Computed values

At the r2SCAN level, MgInO2 in #59 shows a magnetic moment of 0.00 μB/atom. According to r2SCAN, Sr2In3N2 in C2/m has a magnetic moment of 0.00 μB/atom. According to r²SCAN+U, Ac2W2O7 in #88 has a magnetic moment of 0.36 μB/atom. At the r²SCAN+rVV10 level, HfS2 in #194 shows a magnetic moment of 0.00 μB/atom. At the r2SCAN level, ScMo in #129 shows a magnetic moment of 0.00 μB/atom. At the r2SCAN level, Sc2TcO5 in #2 shows a magnetic moment of 0.00 μB/atom. At the r2SCAN level, FeAsTe in #14 shows a magnetic moment of 0.00 μB/atom. According to r2SCAN, Cu2Mo2O5 in #166 (remark: the magnetic order is undecided) has a magnetic moment of 0.03 μB/atom. At the r2SCAN level, LuZrCo2 in #225 shows a magnetic moment of 0.33 μB/atom. At the r2SCAN level, Mg3FeInN4 in #10 shows a magnetic moment of 0.00 μB/atom. At the r2SCAN level, MgCdSi in #143 shows a magnetic moment of 0.00 μB/atom. At the r²SCAN+rVV10 level, Fr2Te in #225 shows a magnetic moment of 0.00 μB/atom. At the r²SCAN+rVV10 level, SnO2(N2O4) in #4 shows a magnetic moment of 0.00 μB/atom. At the r2SCAN level, Zr2RuO6 in Pmn21 shows a magnetic moment of 0.00 μB/atom. According to r²SCAN+U, Cu3FeRh4O9 in #160 (remark: the magnetic order is undecided) has a magnetic moment of 0.00 μB/atom. At the r²SCAN+rVV10 level, LaCr3As3 in #15 shows a magnetic moment of 0.00 μB/atom. According to r²SCAN+U, Bi3WO7 in #1 (remark: the magnetic order is undecided) has a magnetic moment of 0.09 μB/atom. At the r2SCAN level, Ba2SmMgN3 in #19 (remark: 4f moments left out) shows a magnetic moment of 0.00 μB/atom. According to r²SCAN+U, Ga3TiO6 in #63 has a magnetic moment of 0.00 μB/atom. According to r2SCAN, CsLi3Ti2F12 in #149 has a magnetic moment of 0.00 μB/atom. At the r²SCAN+rVV10 level, NiZnAsBr in #139 shows a magnetic moment of 0.00 μB/atom. According to r2SCAN, TiNbFe2Ru2Sn2 in #115 has a magnetic moment of 0.00 μB/atom. According to HSE06+D3, FeBr2 in Pnnm has a magnetic moment of 0.00 μB/atom. Measurements on FeBr2 (P-3m1) find a saturation moment per atom of 1.416 μB (in a saturating field, 4.2 K, magnetization above the metamagnetic transition at 3.15 T). At the r2SCAN level, CuGaAs2Se2 in #8 shows a magnetic moment of 0.00 μB/atom.